Calculations on Co3VGeSi3 (#146) with DFT-r2SCAN (remark: doubtful: it includes the strain energy of another functional's geometry) yield a formation energy of -0.26 eV/atom.
Calculations on lanthanum scandium oxide (LaScO3) (#140) with DFT-PBEsol yield a volume of 12.9 Å³/atom. Experimentally, LaScO3 (Pnma) has a volume of 13.31 Å³/atom (diffraction).
With DFT (LDA), we obtain for intermetallic Fe3Co2Pd2 (#160) (-3.6% uniaxial deformation along [0001]) a magnetic moment of 1.59 μB/atom.
With PET-OMat-S (machine-learned potential), we obtain for In4P2AsSb (#6) a lowest optical phonon at the zone centre (negative if imaginary) of 33.31 cm⁻¹.
With GFN1-xTB (tight binding), we obtain for B6N5P (#146) (biaxially strained by -2.4% in the (0001) plane) a calculated smallest direct gap of 6.365 eV.
With DFT-PBE, we obtain for hexagonal TiBaS3 (#194) (+0.5% uniaxial deformation along [1-100]) a mean transverse strain of -0.119 %.
Calculations on bismuth iron gallium oxide (Bi2FeGaO6) (#146) with DFT-PBE yield a magnetic moment of 0.50 μB/atom.
Calculations on tin silicide (SnSi3) (#115) with DFT-PBEsol yield a shear modulus (Hill average) of 46.52 GPa, a Young's modulus (Hill average) of 115.8 GPa, an elastic constant C11 of 144.8 GPa, an elastic constant C12 of 29.54 GPa, an elastic constant C13 of 52.48 GPa and an elastic constant C33 of 122.5 GPa.